Computed values

2H-Si by SCAN -> volume 20.0 Å³/atom; vs measured: Si (Fd-3m): volume = 20.02 Å³/atom (300 K, diffraction)
InAl3N4 [P3m1] by r2SCAN -> volume 11.6 Å³/atom
AgCuS [Cmcm] by LDA (remark: doubtful: it relaxed to a cell whose proportions differ from the given one's by over 8%) -> volume 16.3 Å³/atom; vs measured: volume = 18.00 Å³/atom (diffraction)
AlHfGeN [P-6m2], external pressure of 1.5 GPa by LDA -> volume 17.1 Å³/atom